Relaxed structures from a DFT study of Be on As's site in As2Te3 (C2/m)

They can include metastable forms and reference structures, such as a clean host or a free molecule. Learned potentials proposed many of the starting structures, and made any amorphous part.

A periodic cell (19 As, 1 Be and 30 Te atoms, charge -1), relaxed in r2SCAN+rVV10:
50
Lattice="-0.8559 0 9.9521 7.3066 -10.0542 0.0239 7.3066 10.0542 0.0239" pbc="T T T"
Te 5.408 -5.981 0.359
Te 5.373 -1.995 0.389
Te 12.732 0.002 0.396
Te 5.374 2.006 0.388
Te 5.41 5.985 0.354
As 10.188 -4.07 1.394
As 10.187 4.077 1.4
As 2.884 -1.947 1.486
As 10.211 -0.001 1.462
As 2.885 1.952 1.483
Te 7.372 -8.04 2.843
Te 7.508 -4.036 2.779
Te 7.541 0.003 2.769
Te 7.509 4.038 2.783
Te 7.372 8.044 2.845
Te 3.654 -3.996 3.392
Te 11.008 -2.031 3.414
Te 11.009 2.033 3.415
Te 3.651 3.998 3.39
Be 1.147 0.002 3.501
Te 3.47 0.003 3.474
As 8.544 -2.025 4.245
As 8.546 2.024 4.249
As 8.479 -6.064 4.261
As 8.483 6.066 4.263
As 5.269 2.019 5.748
As 5.292 -6.022 5.768
As 5.273 -2.012 5.754
As 12.52 0.006 5.792
As 5.296 6.035 5.766
Te 10.13 -4.021 6.613
Te 2.777 -1.993 6.576
Te 2.775 1.998 6.575
Te 10.128 4.03 6.618
Te 10.077 0.003 6.668
Te 6.292 -8.048 7.235
Te 6.302 -3.993 7.25
Te 6.279 0.005 7.229
Te 6.297 3.998 7.245
Te 6.296 8.056 7.235
As 3.556 -3.998 8.534
As 3.555 4.004 8.529
As 10.915 -2.015 8.631
As 3.586 0.003 8.606
As 10.913 2.023 8.636
Te 8.375 -6.032 9.607
Te 1.078 -0.001 9.62
Te 8.376 6.038 9.612
Te 8.392 -1.999 9.657
Te 8.39 2.003 9.662

A periodic cell (19 As, 1 Be and 30 Te atoms, charge -1), relaxed in r2SCAN+rVV10:
50
Lattice="-0.8559 0 9.9521 7.3066 -10.0542 0.0239 7.3066 10.0542 0.0239" pbc="T T T"
Te 5.573 -2.083 0.336
Te 5.571 2.083 0.337
Te 5.377 -6.047 0.372
Te 5.378 6.047 0.373
Te 12.679 0.002 0.52
As 3.031 -2.002 1.304
As 3.03 2.001 1.305
As 10.1 -0.001 1.429
As 10.071 -3.977 1.475
As 10.072 3.979 1.472
Te 7.334 -0.001 2.55
Te 7.458 -4.086 2.739
Te 7.458 4.086 2.739
Te 7.625 -8.044 2.858
Te 7.625 8.04 2.855
Te 3.828 -0.001 3.339
Te 3.833 -4.053 3.376
Te 3.833 4.051 3.376
Te 10.78 -1.97 3.465
Te 10.781 1.967 3.46
As 8.239 -1.993 4.139
As 8.24 1.993 4.139
As 1.355 -0.002 4.266
As 8.739 -6.236 4.485
As 8.738 6.234 4.482
As 4.928 -2.07 5.56
As 4.928 2.075 5.558
As 5.24 -6.063 5.707
As 5.239 6.059 5.707
As 12.726 -0.003 5.877
Te 2.457 -2.112 6.475
Te 2.458 2.109 6.472
Te 10.223 -0.001 6.613
Te 10.09 -3.944 6.66
Te 10.092 3.94 6.659
Te 6.17 -3.981 7.071
Te 6.17 3.979 7.071
Te 5.632 0 7.216
Te 6.337 -8.015 7.325
Te 6.339 8.009 7.323
As 3.566 -4.185 8.545
As 3.568 4.186 8.548
As 10.917 -1.958 8.653
As 10.918 1.957 8.653
Be 4.135 0 9.134
Te 1.691 -0.001 9.364
Te 8.367 -2.001 9.59
Te 8.367 1.997 9.592
Te 8.378 -6.013 9.668
Te 8.376 6.011 9.665

A periodic cell (19 As, 1 Be and 30 Te atoms, charge +1), relaxed in r2SCAN+rVV10:
50
Lattice="-0.8559 0 9.9521 7.3066 -10.0542 0.0239 7.3066 10.0542 0.0239" pbc="T T T"
Te 5.373 -1.413 0.341
Te 5.439 -5.947 0.385
Te 5.386 1.444 0.362
Te 5.441 5.943 0.386
Te 12.747 -0.001 0.522
As 2.802 -1.877 1.355
As 2.804 1.882 1.351
As 10.253 -4.023 1.499
As 10.192 -0.001 1.504
As 10.25 4.022 1.49
Te 7.412 -7.977 2.709
Te 7.502 -3.996 2.738
Te 7.495 3.987 2.73
Te 7.414 7.973 2.702
Te 7.477 -0.004 2.821
Te 3.712 -3.976 3.343
Te 3.711 3.966 3.344
Te 3.436 -0.003 3.414
Te 10.988 -2.048 3.555
Te 10.985 2.039 3.556
As 8.535 -6.071 4.233
As 0.954 -0.004 4.186
As 8.533 6.056 4.222
As 8.473 -2.034 4.277
As 8.469 2.029 4.277
As 5.14 -2.075 5.586
As 5.141 2.071 5.586
As 5.428 -6.047 5.777
As 5.432 6.042 5.782
As 12.748 -0.003 5.873
Te 2.686 -2.001 6.565
Te 2.688 1.983 6.567
Te 10.227 -4.034 6.671
Te 10.276 -0.003 6.718
Te 10.226 4.03 6.672
Te 6.312 -3.929 7.142
Te 6.317 3.919 7.146
Te 5.8 -0.001 7.196
Te 6.405 -8.016 7.344
Te 6.41 8.009 7.345
Be 3.227 -0.016 8.069
As 3.503 -4.136 8.45
As 3.512 4.134 8.453
As 11.009 -1.966 8.707
As 11.009 1.961 8.711
Te 1.062 -0.003 9.494
Te 8.376 -5.955 9.629
Te 8.367 5.944 9.623
Te 8.469 -1.971 9.692
Te 8.464 1.957 9.693

A periodic cell (19 As, 1 Be and 30 Te atoms, charge +1), relaxed in r2SCAN+rVV10 with forces of up to 0.13 eV/Å left:
50
Lattice="-0.8559 0 9.9521 7.3066 -10.0542 0.0239 7.3066 10.0542 0.0239" pbc="T T T"
Te 5.302 -6.093 0.425
Te 5.649 -2.127 0.383
Te 5.545 2.124 0.438
Te 5.339 6.082 0.388
Te 12.706 -0.022 0.541
As 10.005 3.842 1.312
As 3.134 -1.914 1.37
As 2.968 2.116 1.42
As 10.07 -3.969 1.49
As 10.145 -0.05 1.478
Te 7.101 3.673 2.353
Te 7.302 -0.179 2.533
Te 7.537 -8.028 2.818
Te 7.438 -4.117 2.757
Te 7.669 8.032 2.886
Te 3.798 0.058 3.35
Te 3.696 4.064 3.417
Te 4.004 -3.997 3.451
Te 10.796 -1.99 3.472
Te 10.604 2.027 3.528
As 8.051 1.89 4.057
As 8.247 -2.049 4.18
As 1.309 0.07 4.251
As 8.594 -6.204 4.486
As 8.866 6.318 4.533
As 5.033 -2.231 5.379
As 5.298 -6.109 5.698
As 4.948 2.078 5.676
As 5.348 6.086 5.761
As 12.813 -0.01 5.863
Te 2.543 -2.117 6.355
Te 2.439 2.114 6.487
Te 10.135 -3.91 6.635
Te 10.287 0.017 6.572
Te 10.14 3.931 6.662
Te 6.224 -4.022 7.007
Te 6.198 4.009 7.148
Te 5.708 0.011 7.202
Te 6.374 -8.03 7.335
Te 6.392 8.021 7.363
As 3.554 -4.251 8.541
As 3.5 4.29 8.528
As 10.912 -1.92 8.62
As 10.992 1.902 8.613
Be 4.24 -0.196 9.061
Te 1.858 0.08 9.378
Te 8.415 1.921 9.533
Te 8.379 -1.943 9.582
Te 8.39 6.019 9.619
Te 8.338 -5.952 9.676

A periodic cell (19 As, 1 Be and 30 Te atoms, charge -1), relaxed in HSE06:
50
Lattice="-0.8559 0 9.9521 7.3066 -10.0542 0.0239 7.3066 10.0542 0.0239" pbc="T T T"
Te 5.57 -2.088 0.335
Te 5.569 2.087 0.337
Te 5.357 -6.046 0.369
Te 5.358 6.048 0.372
Te 12.65 -0.001 0.506
As 3.053 -1.998 1.299
As 3.053 1.997 1.299
As 10.115 0.001 1.441
As 10.064 -3.981 1.484
As 10.065 3.983 1.482
Te 7.355 0 2.526
Te 7.488 -4.074 2.706
Te 7.486 4.074 2.708
Te 7.645 -8.046 2.855
Te 7.645 8.044 2.854
Te 3.822 -0.002 3.337
Te 3.822 -4.049 3.378
Te 3.823 4.047 3.378
Te 10.764 -1.978 3.457
Te 10.765 1.977 3.455
As 8.246 -1.988 4.101
As 8.247 1.988 4.101
As 1.367 -0.001 4.24
As 8.757 -6.24 4.467
As 8.756 6.236 4.466
As 4.922 -2.072 5.586
As 4.921 2.075 5.584
As 5.224 -6.061 5.719
As 5.222 6.058 5.718
As 12.724 -0.002 5.867
Te 2.471 -2.126 6.461
Te 2.471 2.123 6.46
Te 10.25 -0.001 6.617
Te 10.103 -3.948 6.677
Te 10.105 3.945 6.676
Te 6.152 -3.986 7.074
Te 6.151 3.983 7.074
Te 5.566 0.001 7.236
Te 6.314 -8.003 7.295
Te 6.315 7.999 7.293
As 3.564 -4.198 8.573
As 3.565 4.199 8.578
As 10.902 -1.965 8.653
As 10.903 1.963 8.652
Be 4.111 0 9.16
Te 1.702 -0.002 9.372
Te 8.382 -2.003 9.62
Te 8.382 1.999 9.621
Te 8.397 -6.013 9.69
Te 8.396 6.01 9.686

A periodic cell (19 As, 1 Be and 30 Te atoms, net moment 1 μB), relaxed in HSE06 with forces of up to 0.11 eV/Å left:
50
Lattice="-0.8559 0 9.9521 7.3066 -10.0542 0.0239 7.3066 10.0542 0.0239" pbc="T T T"
Te 5.381 -6.065 0.374
Te 5.581 -2.068 0.357
Te 5.563 2.107 0.366
Te 5.363 6.06 0.377
Te 12.698 -0.006 0.486
As 3.056 -1.983 1.283
As 3.038 2.012 1.306
As 10.026 -3.976 1.485
As 10.165 -0.006 1.471
As 10.082 3.973 1.496
Te 7.385 -0.002 2.528
Te 7.476 -4.06 2.695
Te 7.496 4.034 2.698
Te 7.629 -8.055 2.808
Te 7.645 8.024 2.806
Te 3.788 0.001 3.308
Te 3.822 -4.017 3.374
Te 3.759 4.013 3.356
Te 10.765 -2.016 3.495
Te 10.8 1.996 3.5
As 8.238 -1.999 4.109
As 8.271 1.984 4.115
As 1.33 -0.01 4.195
As 8.749 6.254 4.446
As 8.712 -6.285 4.469
As 4.914 -2.09 5.594
As 4.904 2.074 5.587
As 5.205 -6.063 5.697
As 5.216 6.066 5.715
As 12.701 -0.011 5.837
Te 2.442 -2.141 6.447
Te 2.439 2.121 6.434
Te 10.241 -0.009 6.632
Te 10.093 -3.967 6.693
Te 10.098 3.97 6.709
Te 6.152 -3.992 7.058
Te 6.14 3.982 7.065
Te 6.311 -8.008 7.25
Te 5.583 0.007 7.246
Te 6.312 7.995 7.27
As 3.575 -4.229 8.594
As 10.927 1.95 8.646
As 3.559 4.238 8.589
As 10.924 -1.952 8.658
Be 4.138 0.011 9.174
Te 1.722 -0.01 9.332
Te 8.403 -1.948 9.639
Te 8.377 -5.982 9.679
Te 8.421 1.969 9.654
Te 8.4 5.968 9.692

A periodic cell (19 As, 1 Be and 30 Te atoms, charge +1), relaxed in HSE06 with forces of up to 0.10 eV/Å left:
50
Lattice="-0.8559 0 9.9521 7.3066 -10.0542 0.0239 7.3066 10.0542 0.0239" pbc="T T T"
Te 5.352 -1.382 0.338
Te 5.423 -5.961 0.37
Te 5.37 1.427 0.37
Te 5.427 5.954 0.372
Te 12.746 -0.003 0.501
As 2.815 -1.852 1.343
As 2.817 1.864 1.338
As 10.268 -4.03 1.501
As 10.213 -0.001 1.496
As 10.264 4.029 1.493
Te 7.441 -7.995 2.71
Te 7.536 -4.01 2.74
Te 7.531 4.002 2.732
Te 7.446 7.99 2.702
Te 7.515 -0.007 2.815
Te 3.704 -3.981 3.349
Te 3.707 3.968 3.347
Te 3.427 -0.005 3.399
Te 10.982 -2.055 3.54
Te 10.978 2.043 3.539
As 8.548 -6.069 4.212
As 0.972 -0.004 4.185
As 8.543 6.055 4.203
As 8.496 -2.038 4.266
As 8.491 2.031 4.262
As 5.127 -2.078 5.611
As 5.13 2.073 5.612
As 5.403 -6.06 5.774
As 5.409 6.055 5.778
As 12.739 -0.001 5.912
Te 2.679 -2.013 6.559
Te 2.684 1.994 6.564
Te 10.221 -4.033 6.681
Te 10.28 -0.005 6.736
Te 10.216 4.023 6.682
Te 6.302 -3.96 7.125
Te 6.305 3.952 7.131
Te 5.742 -0.002 7.208
Te 6.387 -8.01 7.342
Te 6.391 8.006 7.342
Be 3.191 -0.019 8.05
As 3.479 -4.161 8.447
As 3.489 4.158 8.453
As 10.998 -1.96 8.723
As 10.999 1.954 8.727
Te 1.073 0.001 9.499
Te 8.392 -5.957 9.64
Te 8.384 5.945 9.635
Te 8.495 -1.974 9.72
Te 8.492 1.961 9.72

A periodic cell (19 As, 1 Be and 30 Te atoms, charge +1), relaxed in HSE06:
50
Lattice="-0.8559 0 9.9521 7.3066 -10.0542 0.0239 7.3066 10.0542 0.0239" pbc="T T T"
Te 5.275 -6.095 0.425
Te 5.641 -2.135 0.384
Te 5.309 6.087 0.382
Te 12.676 -0.027 0.519
Te 5.541 2.126 0.455
As 10.012 3.837 1.29
As 3.167 -1.868 1.358
As 2.994 2.128 1.444
As 10.064 -3.976 1.503
As 10.151 -0.064 1.481
Te 7.084 3.611 2.295
Te 7.323 -0.189 2.518
Te 7.576 -8.018 2.825
Te 7.456 -4.129 2.762
Te 7.696 8.069 2.875
Te 3.807 0.062 3.345
Te 3.994 -3.991 3.449
Te 3.686 4.079 3.417
Te 10.806 -1.985 3.467
Te 10.597 2.023 3.513
As 8.06 1.864 4.024
As 8.268 -2.057 4.154
As 1.335 0.077 4.239
As 8.613 -6.211 4.498
As 8.879 6.362 4.518
As 5.039 -2.257 5.366
As 5.248 -6.116 5.689
As 4.952 2.088 5.723
As 5.304 6.082 5.765
As 12.777 -0.02 5.853
Te 2.576 -2.101 6.356
Te 2.453 2.13 6.487
Te 10.278 0.015 6.602
Te 10.118 -3.919 6.669
Te 10.12 3.931 6.683
Te 6.214 -4.049 6.983
Te 5.695 0.023 7.227
Te 6.165 4.033 7.166
Te 6.343 -8.034 7.297
Te 6.367 8.017 7.329
As 3.544 -4.279 8.544
As 3.482 4.315 8.544
As 10.903 -1.91 8.635
As 10.973 1.894 8.609
Be 4.251 -0.209 9.072
Te 1.902 0.097 9.395
Te 8.432 1.922 9.542
Te 8.403 -1.952 9.604
Te 8.423 6.028 9.623
Te 8.358 -5.96 9.707

A periodic cell (19 As, 1 Be and 30 Te atoms, charge -1), relaxed in DD-RSH-CAM:
50
Lattice="-0.8559 0 9.9521 7.3066 -10.0542 0.0239 7.3066 10.0542 0.0239" pbc="T T T"
Te 5.582 -2.087 0.34
Te 5.581 2.086 0.342
Te 5.368 -6.048 0.378
Te 5.37 6.051 0.381
Te 12.662 -0.001 0.518
As 3.04 -2.006 1.308
As 3.04 2.004 1.308
As 10.103 0 1.444
As 10.057 -3.977 1.479
As 10.058 3.977 1.476
Te 7.344 0 2.526
Te 7.469 -4.088 2.704
Te 7.468 4.087 2.706
Te 7.649 -8.041 2.845
Te 7.649 8.04 2.845
Te 3.839 -0.002 3.347
Te 3.835 -4.048 3.384
Te 3.835 4.047 3.385
Te 10.763 -1.979 3.47
Te 10.764 1.978 3.468
As 8.232 -1.996 4.114
As 8.233 1.997 4.114
As 1.368 -0.001 4.259
As 8.75 -6.227 4.476
As 8.749 6.224 4.474
As 4.915 -2.065 5.57
As 4.914 2.068 5.568
As 5.227 -6.053 5.702
As 5.225 6.049 5.701
As 12.741 -0.002 5.864
Te 2.453 -2.117 6.47
Te 2.453 2.114 6.469
Te 10.253 -0.001 6.604
Te 10.096 -3.95 6.668
Te 10.098 3.946 6.667
Te 6.155 -3.979 7.078
Te 6.154 3.976 7.079
Te 5.586 0.001 7.239
Te 6.322 -7.997 7.304
Te 6.323 7.992 7.302
As 3.58 -4.186 8.565
As 10.917 -1.964 8.646
As 10.917 1.961 8.645
As 3.582 4.186 8.57
Be 4.121 0 9.156
Te 1.706 -0.002 9.363
Te 8.372 -2 9.607
Te 8.372 1.996 9.608
Te 8.386 -6.012 9.682
Te 8.384 6.009 9.677

A periodic cell (19 As, 1 Be and 30 Te atoms, net moment 1 μB), relaxed in DD-RSH-CAM:
50
Lattice="-0.8559 0 9.9521 7.3066 -10.0542 0.0239 7.3066 10.0542 0.0239" pbc="T T T"
Te 5.382 -6.058 0.369
Te 5.587 -2.08 0.355
Te 5.574 2.103 0.365
Te 5.366 6.049 0.374
Te 12.703 -0.004 0.497
As 3.031 -2.009 1.302
As 3.02 2.021 1.315
As 10.041 -3.97 1.465
As 10.151 -0.004 1.468
As 10.084 3.968 1.478
Te 7.363 -0.002 2.529
Te 7.449 -4.074 2.687
Te 7.468 4.056 2.692
Te 7.622 -8.057 2.818
Te 7.635 8.034 2.812
Te 3.808 0 3.341
Te 3.83 -4.032 3.378
Te 3.789 4.029 3.363
Te 10.766 -2.014 3.498
Te 10.788 1.995 3.503
As 8.226 -2.01 4.116
As 8.248 1.996 4.122
As 1.344 -0.008 4.239
As 8.723 6.228 4.442
As 8.702 -6.252 4.46
As 4.901 -2.075 5.57
As 4.89 2.064 5.553
As 5.231 -6.054 5.695
As 5.244 6.065 5.712
As 12.754 -0.009 5.859
Te 2.423 -2.129 6.477
Te 2.42 2.11 6.465
Te 10.265 -0.011 6.605
Te 10.096 -3.962 6.678
Te 10.097 3.966 6.688
Te 6.147 -3.974 7.075
Te 6.136 3.965 7.074
Te 5.58 0.008 7.222
Te 6.323 -7.997 7.298
Te 6.327 7.989 7.319
As 3.588 -4.199 8.569
As 10.939 -1.956 8.642
As 10.941 1.955 8.633
As 3.579 4.204 8.564
Be 4.148 0.009 9.168
Te 1.724 -0.01 9.351
Te 8.399 -1.957 9.614
Te 8.41 1.972 9.628
Te 8.372 -5.998 9.669
Te 8.387 5.982 9.679

A periodic cell (19 As, 1 Be and 30 Te atoms, charge +1), relaxed in DD-RSH-CAM:
50
Lattice="-0.8559 0 9.9521 7.3066 -10.0542 0.0239 7.3066 10.0542 0.0239" pbc="T T T"
Te 5.439 -5.973 0.401
Te 5.448 5.949 0.396
Te 5.6 -1.368 0.492
Te 12.787 -0.016 0.543
Te 5.609 1.493 0.523
As 2.969 -1.859 1.33
As 2.963 1.937 1.33
As 10.203 -4.019 1.494
As 10.235 -0.011 1.548
As 10.197 3.995 1.488
Te 7.576 8.013 2.649
Te 7.546 -8.017 2.675
Te 7.527 -3.95 2.685
Te 7.532 3.941 2.7
Te 7.547 0.001 2.929
Te 3.741 3.994 3.348
Te 3.761 -4.016 3.383
Te 3.559 -0.006 3.357
Te 11.014 -2.053 3.582
Te 11.014 2.022 3.579
As 8.561 -6.093 4.211
As 1.105 -0.002 4.206
As 8.573 6.081 4.202
As 8.512 -2.081 4.321
As 8.52 2.073 4.337
As 4.95 -2.099 5.575
As 4.977 2.081 5.59
As 5.333 -6.049 5.721
As 5.379 6.066 5.747
As 12.791 -0.005 5.862
Te 2.438 -2.135 6.447
Te 2.447 2.115 6.415
Te 10.201 -4.013 6.717
Te 10.327 -0.011 6.724
Te 10.172 3.991 6.737
Te 6.204 -3.924 7.082
Te 6.221 3.915 7.101
Te 6.395 -7.99 7.298
Te 6.411 7.995 7.33
Te 5.276 0.001 7.364
Be 2.831 -0.015 7.638
As 3.524 -4.247 8.541
As 3.567 4.223 8.527
As 11.021 -1.94 8.71
As 11.033 1.922 8.714
Te 1.225 0.01 9.48
Te 8.402 -5.938 9.669
Te 8.489 -1.944 9.701
Te 8.495 1.923 9.722
Te 8.368 5.898 9.672

A periodic cell (19 As, 1 Be and 30 Te atoms, charge +1), relaxed in DD-RSH-CAM:
50
Lattice="-0.8559 0 9.9521 7.3066 -10.0542 0.0239 7.3066 10.0542 0.0239" pbc="T T T"
Te 5.289 -6.09 0.427
Te 5.658 -2.144 0.396
Te 5.545 2.13 0.433
Te 5.33 6.085 0.377
Te 12.683 -0.024 0.527
As 10 3.848 1.303
As 3.146 -1.892 1.364
As 2.976 2.118 1.443
As 10.067 -3.968 1.495
As 10.145 -0.051 1.482
Te 7.082 3.649 2.301
Te 7.31 -0.189 2.509
Te 7.442 -4.121 2.746
Te 7.571 -8.023 2.817
Te 7.701 8.047 2.861
Te 3.999 -3.996 3.442
Te 3.813 0.047 3.361
Te 3.696 4.08 3.426
Te 10.8 -1.991 3.476
Te 10.605 2.031 3.527
As 8.046 1.878 4.027
As 8.252 -2.057 4.171
As 1.333 0.064 4.252
As 8.598 -6.203 4.49
As 8.87 6.337 4.517
As 5.035 -2.228 5.378
As 5.264 -6.096 5.684
As 4.938 2.079 5.695
As 5.314 6.076 5.754
As 12.808 -0.019 5.861
Te 2.558 -2.112 6.362
Te 2.43 2.122 6.481
Te 10.295 0.012 6.579
Te 10.121 -3.925 6.651
Te 10.123 3.941 6.678
Te 6.218 -4.026 7.011
Te 5.693 0.013 7.225
Te 6.172 4.015 7.166
Te 6.359 -8.019 7.32
Te 6.379 8.006 7.349
As 3.563 -4.255 8.544
As 3.503 4.292 8.533
As 10.912 -1.918 8.619
As 10.989 1.903 8.61
Be 4.252 -0.208 9.083
Te 1.887 0.089 9.377
Te 8.423 1.922 9.544
Te 8.385 -1.951 9.609
Te 8.407 6.035 9.629
Te 8.349 -5.963 9.699

A periodic cell (20 As and 30 Te atoms), relaxed in DD-RSH-CAM:
50
Lattice="-0.8559 0 9.9521 7.3066 -10.0542 0.0239 7.3066 10.0542 0.0239" pbc="T T T"
Te 5.384 -6.015 0.347
Te 5.379 -2.011 0.298
Te 5.377 2.013 0.304
Te 12.702 -0.001 0.417
Te 5.386 6.019 0.36
As 10.18 -4.009 1.438
As 2.878 -2.009 1.37
As 10.18 -0.004 1.442
As 2.87 2.02 1.366
As 10.177 4.004 1.432
Te 7.515 -8.041 2.742
Te 7.489 -4.031 2.742
Te 7.486 0 2.713
Te 7.501 4.036 2.756
Te 7.527 8.036 2.758
Te 3.707 -4.033 3.376
Te 10.948 -2.006 3.422
Te 3.696 0.004 3.367
Te 10.954 1.996 3.422
Te 3.686 4.036 3.374
As 8.524 -6.043 4.238
As 8.47 -2.011 4.217
As 1.232 0.002 4.212
As 8.477 2.009 4.221
As 8.55 6.04 4.256
As 5.195 -6.047 5.745
As 5.11 -2.02 5.654
As 5.142 2.023 5.679
As 12.592 0 5.837
As 5.229 6.047 5.765
Te 10.073 -3.994 6.637
Te 2.672 -2.03 6.6
Te 10.117 -0.005 6.639
Te 2.696 2.036 6.597
Te 10.047 3.989 6.641
Te 6.165 -0.006 7.125
Te 6.177 -3.997 7.17
Te 6.201 3.998 7.204
Te 6.256 -8.018 7.274
Te 6.264 8.025 7.291
As 3.549 -4.03 8.531
As 3.581 0.005 8.535
As 3.56 4.037 8.537
As 10.896 -2.004 8.617
As 10.901 2.005 8.62
Te 8.363 -6.019 9.646
Te 8.376 -2.009 9.645
Te 1.059 -0.001 9.626
Te 8.377 2.006 9.651
Te 8.358 6.018 9.655
